r2SCAN predicts that HfTaSi (I4/mmm) has a formation energy of -0.7 eV/atom.
r2SCAN predicts that rhombohedral K₇PbBi₂B₁₅O₃₀ (R32) has a distance to the next valence band of 0.19 eV.
r2SCAN+U predicts that Ca2Cu(AsO4)2·2H2O (P21/c) has an electrons per atom (filled shells, Cu 3d) of 9.2, a band centre from the valence band top (filled shells, Cu 3d) of -2.94 eV, an electrons per atom (filled shells, H 1s) of 0.4, a band centre from the valence band top (filled shells, H 1s) of -7.06 eV, an electrons per atom (filled shells, As 4s) of 0.5 and a band centre from the valence band top (filled shells, As 4s) of -8.07 eV.
r2SCAN gives Ti2GeH (I4/mcm) a field gradient Vzz (Ti) of -1.82 ×10²¹ V/m², a field gradient's asymmetry (Ti) of 0.98, a quadrupole coupling size (Ti) of 10.9 MHz, a highest NQR line (Ti) of 2.09 MHz, a field gradient Vzz (Ge) of 12.9 ×10²¹ V/m² and a field gradient's asymmetry (Ge) of 0.00.
r2SCAN+U gives rhombohedral Ce₃VO₆ (R3̄) a calculated whole band gap of the insulating spin of 4.56 eV.
Experiment gives C6H6Br3N (P21/m) a volume of 14.00 Å³/atom (133 K, diffraction). r2SCAN+rVV10 predicts that monoclinic C₆H₆Br₃N (P2₁/m) has a volume of 14 Å³/atom.
r2SCAN gives tetragonal La₂ScPt₃Ge₄ (P4̄m2) a mean interband ε2 from 800 to 2500 nm of 25.
r2SCAN+U predicts that BiMnInO6 (P-31c) has a mean spins with what they induce (Mn) of 3 μB.